Simulation summary

| crystal | symmetry | case | functional | result | measured |
|---|---|---|---|---|---|
| hexagonal zirconium monocarbide | No. 186 | - | DFT (PBEsol) | volume 14.6 Å³/atom | ZrC (Fm-3m): volume 12.98 Å³/atom (298 K, diffraction) |
| PdNiSi2 | Pmn21 | +1% biaxial strain in the (100) plane | PW91 | density of states within about 0.2 eV of the Fermi level 0.283 states/eV per atom | - |
| hexagonal V2NbN3 | No. 174 | +1.5% biaxial strain parallel to (0001) | r2SCAN meta-GGA | lattice constant a 5.083 Å; lattice constant c 2.769 Å; density 6.345 g/cm³; mean distance to the nearest neighbour 1.977 Å; shortest distance from Nb to its first shell of neighbours 2.150 Å; longest distance from Nb to its first shell of neighbours 2.150 Å | - |
| monoclinic Cd4HfSnO8 | No. 10 | -0.5% biaxial strain parallel to (010) | DFT (PBEsol) | electron effective mass 0.17 m_e | - |